DFT results

## LiIn (Fd-3m)
PBE0 results
modulus of elasticity in shear (isotropic): 22.9 GPa
orientation-averaged Young's modulus: 58.1 GPa
Poisson coefficient ν in the isotropic approximation: 0.270
elastic stiffness c11: 53.5 GPa
elastic stiffness c12: 36.3 GPa
elastic stiffness c13: 36.3 GPa
experiment: C11 = 55.89 GPa (single crystal, 293 K, ultrasonic), C12 = 41.69 GPa (single crystal, 293 K, ultrasonic)

## rock-salt RbF (Fm-3m)
BEEF-vdW results
modulus of elasticity in shear (isotropic): 12.1 GPa
orientation-averaged Young's modulus: 30.6 GPa
Poisson coefficient ν in the isotropic approximation: 0.264
elastic stiffness c11: 43.5 GPa
elastic stiffness c12: 10.6 GPa
elastic stiffness c13: 10.6 GPa
experiment: shear modulus = 13 GPa (rocksalt), Young's modulus = 33.35 GPa (NaCl structure, polycrystal, 298 K, Voigt-Reuss-Hill average of single-crystal constants, from single-crystal elastic constants), Poisson's ratio = 0.299 (NaCl structure, polycrystal, 298 K, Voigt-Reuss-Hill average of single-crystal constants, from single-crystal elastic constants), C11 = 57 GPa (rock salt, single crystal), C12 = 12.55 GPa (NaCl structure, single crystal, adiabatic, extrapolated to 0 K)

## ReO3-type F3Sc
r2SCAN results
modulus of elasticity in shear (isotropic): 43.8 GPa
orientation-averaged Young's modulus: 115 GPa
Poisson coefficient ν in the isotropic approximation: 0.306
elastic stiffness c11: 258 GPa
elastic stiffness c12: 18.8 GPa
elastic stiffness c13: 18.8 GPa

## B2 AgMg (Pm-3m)
PBE+D3 results
modulus of elasticity in shear (isotropic): 33.8 GPa
orientation-averaged Young's modulus: 88.1 GPa
Poisson coefficient ν in the isotropic approximation: 0.304
elastic stiffness c11: 94.1 GPa
elastic stiffness c12: 65.2 GPa
elastic stiffness c13: 65.2 GPa
experiment: C11 = 87.2 GPa (beta', single crystal, 77 K), C12 = 56.4 GPa (at 300 K, by ultrasonic pulse-echo, on a single crystal)

## Bi2PbS4 (Pnma)
rVV10 results
modulus of elasticity in shear (isotropic): 23.6 GPa
orientation-averaged Young's modulus: 60.7 GPa
Poisson coefficient ν in the isotropic approximation: 0.286
elastic stiffness c11: 62.0 GPa
elastic stiffness c12: 34.0 GPa
elastic stiffness c13: 25.0 GPa

## AlSb
r²SCAN+rVV10 results
modulus of elasticity in shear (isotropic): 32.3 GPa
orientation-averaged Young's modulus: 81.5 GPa
Poisson coefficient ν in the isotropic approximation: 0.263
elastic stiffness c11: 87.2 GPa
elastic stiffness c12: 42.4 GPa
elastic stiffness c13: 42.4 GPa
experiment: shear modulus = 32.5 GPa (isotropic average), Young's modulus = 79.4 GPa (zincblende, isotropic polycrystal average), Poisson's ratio = 0.33 (zincblende), C11 = 89.4 GPa (300 K), C12 = 44.2 GPa (single crystal, 298 K, adiabatic)

## NaCl-type SYb
PBEsol results
modulus of elasticity in shear (isotropic): 57.4 GPa
orientation-averaged Young's modulus: 136 GPa
Poisson coefficient ν in the isotropic approximation: 0.185
elastic stiffness c11: 196 GPa
elastic stiffness c12: 10.0 GPa
elastic stiffness c13: 10.0 GPa

## InN
vdW-DF2 results
modulus of elasticity in shear (isotropic): 50.9 GPa
orientation-averaged Young's modulus: 131 GPa
Poisson coefficient ν in the isotropic approximation: 0.284
elastic stiffness c11: 176 GPa
elastic stiffness c12: 72.8 GPa
elastic stiffness c13: 56.5 GPa
experiment: C12 = 104 GPa (wurtzite, 300 K); InN (P63mc): C11 = 225 GPa (film, grazing-incidence inelastic x-ray scattering), C13 = 108 GPa (film, grazing-incidence inelastic x-ray scattering)

## cubic Hf3N4 (I-43d)
LAK results
modulus of elasticity in shear (isotropic): 111 GPa
orientation-averaged Young's modulus: 284 GPa
Poisson coefficient ν in the isotropic approximation: 0.284
elastic stiffness c11: 398 GPa
elastic stiffness c12: 130 GPa
elastic stiffness c13: 130 GPa

## calcite (CCaO3)
LAK results
modulus of elasticity in shear (isotropic): 34.9 GPa
orientation-averaged Young's modulus: 92.6 GPa
Poisson coefficient ν in the isotropic approximation: 0.325
elastic stiffness c11: 168 GPa
elastic stiffness c12: 68.2 GPa
elastic stiffness c13: 65.3 GPa
experiment: shear modulus = 32 GPa (calcite, 298 K, polycrystalline average), Young's modulus = 84.3 GPa (calcite), Poisson's ratio = 0.317 (calcite), C11 = 137.4 GPa (calcite, single crystal, 298 K), C12 = 54.2 GPa (calcite, single crystal), C13 = 53.4 GPa (calcite, single crystal, 298 K)

## bixbyite O3Y2
r²SCAN+D4 results
modulus of elasticity in shear (isotropic): 66.4 GPa
orientation-averaged Young's modulus: 174 GPa
Poisson coefficient ν in the isotropic approximation: 0.308
elastic stiffness c11: 224 GPa
elastic stiffness c12: 114 GPa
elastic stiffness c13: 114 GPa
experiment: shear modulus = 69.6 GPa (ceramic, 298 K, extrapolated to zero porosity), Young's modulus = 175 GPa (298 K), Poisson's ratio = 0.295 (293 K), C11 = 223.6 GPa (single crystal, 295 K, Brillouin spectroscopy), C12 = 112.4 GPa (single crystal, 295 K, Brillouin spectroscopy)

## otavite (CdCO3) (R-3c)
PBEsol results
modulus of elasticity in shear (isotropic): 34.6 GPa
orientation-averaged Young's modulus: 93.3 GPa
Poisson coefficient ν in the isotropic approximation: 0.348
elastic stiffness c11: 187 GPa
elastic stiffness c12: 98.6 GPa
elastic stiffness c13: 78.1 GPa

## L12 Ni3Si
HSE06 results
modulus of elasticity in shear (isotropic): 109 GPa
orientation-averaged Young's modulus: 284 GPa
Poisson coefficient ν in the isotropic approximation: 0.299
elastic stiffness c11: 318 GPa
elastic stiffness c12: 194 GPa
elastic stiffness c13: 194 GPa
experiment: Young's modulus = 139.3 GPa

## zinc-blende CdSe
HSEsol results
modulus of elasticity in shear (isotropic): 17.0 GPa
orientation-averaged Young's modulus: 46.2 GPa
Poisson coefficient ν in the isotropic approximation: 0.361
elastic stiffness c11: 68.3 GPa
elastic stiffness c12: 48.8 GPa
elastic stiffness c13: 48.8 GPa
experiment: CdSe (F-43m): Young's modulus = 53 GPa (film, on GaSb (211)B substrate, nanoindentation); CdSe (P63mc): shear modulus = 15.29 GPa (polycrystal, 295 K, from pulse-echo speeds of sound), Poisson's ratio = 0.37

## half-Heusler CoSbZr
RPBE results
modulus of elasticity in shear (isotropic): 74.9 GPa
orientation-averaged Young's modulus: 188 GPa
Poisson coefficient ν in the isotropic approximation: 0.254
elastic stiffness c11: 252 GPa
elastic stiffness c12: 65.3 GPa
elastic stiffness c13: 65.3 GPa
experiment: Young's modulus = 207 GPa (sound velocities)

## beta-Ga2O3 (C2/m)
revPBE results
modulus of elasticity in shear (isotropic): 65.8 GPa
orientation-averaged Young's modulus: 172 GPa
Poisson coefficient ν in the isotropic approximation: 0.306
elastic stiffness c11: 198 GPa
elastic stiffness c12: 106 GPa
elastic stiffness c13: 107 GPa
experiment: shear modulus = 88 GPa (β, Voigt average from measured single-crystal stiffnesses), Young's modulus = 228 GPa (β, Voigt average from measured single-crystal stiffnesses), Poisson's ratio = 0.295 (β, Voigt average from measured single-crystal stiffnesses)

## alunite (Al3H6KO14S2)
rVV10 results
modulus of elasticity in shear (isotropic): 53.2 GPa
orientation-averaged Young's modulus: 127 GPa
Poisson coefficient ν in the isotropic approximation: 0.192
elastic stiffness c11: 185 GPa
elastic stiffness c12: 49.7 GPa
elastic stiffness c13: 31.0 GPa

## Ti3GeC2 (P63/mmc)
r²SCAN+D3 results
modulus of elasticity in shear (isotropic): 144 GPa
orientation-averaged Young's modulus: 346 GPa
Poisson coefficient ν in the isotropic approximation: 0.204
elastic stiffness c11: 389 GPa
elastic stiffness c12: 99.7 GPa
elastic stiffness c13: 104 GPa
experiment: shear modulus = 135 GPa (300 K, resonant ultrasound spectroscopy), Young's modulus = 343 GPa (312 MAX phase), Poisson's ratio = 0.19 (300 K, ultrasonic pulse echo)

## ilmenite FeO3Ti (R-3)
r2SCAN results
modulus of elasticity in shear (isotropic): 73.5 GPa
orientation-averaged Young's modulus: 197 GPa
Poisson coefficient ν in the isotropic approximation: 0.339
elastic stiffness c11: 343 GPa
elastic stiffness c12: 161 GPa
elastic stiffness c13: 141 GPa

## Ge3O11Pb5 (P3)
AM05 results
modulus of elasticity in shear (isotropic): 19.8 GPa
orientation-averaged Young's modulus: 49.2 GPa
Poisson coefficient ν in the isotropic approximation: 0.241
elastic stiffness c11: 61.3 GPa
elastic stiffness c12: 23.4 GPa
elastic stiffness c13: 12.0 GPa
experiment: shear modulus = 23.91 GPa (trigonal, single crystal, 298 K, Hill average of single-crystal constants, adiabatic, resonance), Poisson's ratio = 0.249 (trigonal, single crystal, 298 K, Hill average of single-crystal constants, adiabatic, ultrasonic pulse), C11 = 68 GPa (298 K, ultrasonic), C12 = 25.7 GPa (298 K, ultrasonic), C13 = 17.9 GPa (298 K, ultrasonic pulse superposition)

## K2NiF4-type O4RuSr2
LAK results
modulus of elasticity in shear (isotropic): 75.0 GPa
orientation-averaged Young's modulus: 191 GPa
Poisson coefficient ν in the isotropic approximation: 0.275
elastic stiffness c11: 286 GPa
elastic stiffness c12: 64.8 GPa
elastic stiffness c13: 83.0 GPa
experiment: shear modulus = 66.8 GPa (a Voigt average, at room temperature, from the elastic constants, on a single crystal), C11 = 232 GPa (single crystal, 300 K, resonant ultrasound spectroscopy), C12 = 106 GPa (single crystal, 300 K, resonant ultrasound spectroscopy), C13 = 71 GPa (300 K, resonant ultrasound spectroscopy)

## fcc Ca (Fm-3m)
rVV10 results
modulus of elasticity in shear (isotropic): 7.45 GPa
orientation-averaged Young's modulus: 19.7 GPa
Poisson coefficient ν in the isotropic approximation: 0.319
elastic stiffness c11: 23.2 GPa
elastic stiffness c12: 15.5 GPa
elastic stiffness c13: 15.5 GPa
experiment: shear modulus = 7.36 GPa (fcc, 298 K, annealed), Young's modulus = 21 GPa (fcc), Poisson's ratio = 0.31 (fcc, polycrystal, derived from measured elastic moduli), C11 = 22.8 GPa (single crystal), C12 = 18 GPa

## chalcopyrite CdGeAs2 (I-42d)
r²SCANh results
modulus of elasticity in shear (isotropic): 32.8 GPa
orientation-averaged Young's modulus: 84.2 GPa
Poisson coefficient ν in the isotropic approximation: 0.281
elastic stiffness c11: 97.1 GPa
elastic stiffness c12: 48.0 GPa
elastic stiffness c13: 50.7 GPa
experiment: shear modulus = 29.5 GPa, Young's modulus = 76.2 GPa, Poisson's ratio = 0.32, C11 = 94.5 GPa (chalcopyrite, single crystal, 290 K, ultrasonic wave velocity), C12 = 59.6 GPa (chalcopyrite, single crystal, 290 K, ultrasonic wave velocity), C13 = 59.7 GPa (tetragonal, single crystal, 298 K)

## gray As (R-3m)
r²SCAN+rVV10 results
modulus of elasticity in shear (isotropic): 28.7 GPa
orientation-averaged Young's modulus: 70.5 GPa
Poisson coefficient ν in the isotropic approximation: 0.229
elastic stiffness c11: 139 GPa
elastic stiffness c12: 48.2 GPa
elastic stiffness c13: 31.6 GPa
experiment: Young's modulus = 75.8 GPa, C11 = 123.6 GPa (α-As), C12 = 30.3 GPa (single crystal, ultrasonic pulse echo), C13 = 62.3 GPa (α-As)